ScAlO$_{3}$ in I4/mcm (at p = 6 GPa) was studied in MACE-MPA-0+D3(BJ) (machine-learned potential), where its cell volume per atom equals 9.1 Å³/atom. Measurements on ScAlO3 (Pnma) at ambient pressure find a volume of 9.30 Å³/atom (293 K, diffraction).
Within MACE-MPA-0 (machine-learned potential), WMoGeSi$_{3}$ in P4mm (+2% isotropic strain within the (001) plane) is found to have a cell volume per atom of 14.3 Å³/atom.
Within DFT-PBE, Nb$_{8}$Cr$_{2}$Sn$_{3}$Si$_{3}$ in Fmm2 is found to have a cell volume per atom of 17.3 Å³/atom.
Ga$_{4}$AsN$_{3}$ in P-43m was studied in PET-OMAD-S (machine-learned potential), where its cell volume per atom equals 13.8 Å³/atom.
Within MACE-MPA-0 (machine-learned potential), hexagonal Ni2In in P63/mmc is found to have a cell volume per atom of 14.1 Å³/atom. Measurements on it find a volume of 12.97 Å³/atom (diffraction).
Within DFT-PBEsol, BaHfSi3O9 in P-6c2 is found to have a cell volume per atom of 14.1 Å³/atom. As measured, it has a volume of 14.20 Å³/atom (diffraction).
Within DFT-PBE, Ta2NbN3 in P-62m is found to have a cell volume per atom of 11.5 Å³/atom.
Within DFT-PBE, CaPd5 in P6/mmm is found to have a cell volume per atom of 18.4 Å³/atom. When it is measured, the volume is 16.15 Å³/atom (diffraction).
Within MACE-MPA-0+D3(BJ) (machine-learned potential), CdS in P6$_{3}$/mmc (under uniaxial strain of +2% in the [11-20] direction) is found to have a cell volume per atom of 20.2 Å³/atom. Measurements on unstrained CdS (F-43m) find a volume of 24.81 Å³/atom (diffraction).
Within EAM (force field), Fe3CoPt3Ni5 in Pmmm is found to have a cell volume per atom of 11.8 Å³/atom.
Within PET-OMat-S (machine-learned potential), FePt$_{2}$Ni$_{9}$ in P4/mmm (under uniaxial strain of -1% in the [001] direction) is found to have a cell volume per atom of 11.7 Å³/atom.
Cr$_{3}$GaB$_{4}$ in Pmmm (+3.6% isotropic strain within the (001) plane) was studied in SevenNet-l3i5 (machine-learned potential), where its cell volume per atom equals 9.3 Å³/atom.
Within non-SCC DFTB (tight binding), SiO$_{2}$ in C2/c is found to have a cell volume per atom of 13.9 Å³/atom. Experiment gives SiO2 (C2/c) a volume of 17.22 Å³/atom (diffraction).
Within DFT (LDA), ordered Mg$_{0.5}$Cd$_{0.5}$Te in P3m1 is found to have a cell volume per atom of 32.8 Å³/atom.
ordered Si$_{0.5}$Ge$_{0.5}$ in Ama2 (under uniaxial strain of +2% in the [010] direction) was studied in MACE-MPA-0 (machine-learned potential), where its cell volume per atom equals 21.9 Å³/atom.
Within DFT-PBE, Ba$_{2}$SrSn$_{3}$O$_{9}$ in P4/mmm is found to have a cell volume per atom of 14.4 Å³/atom.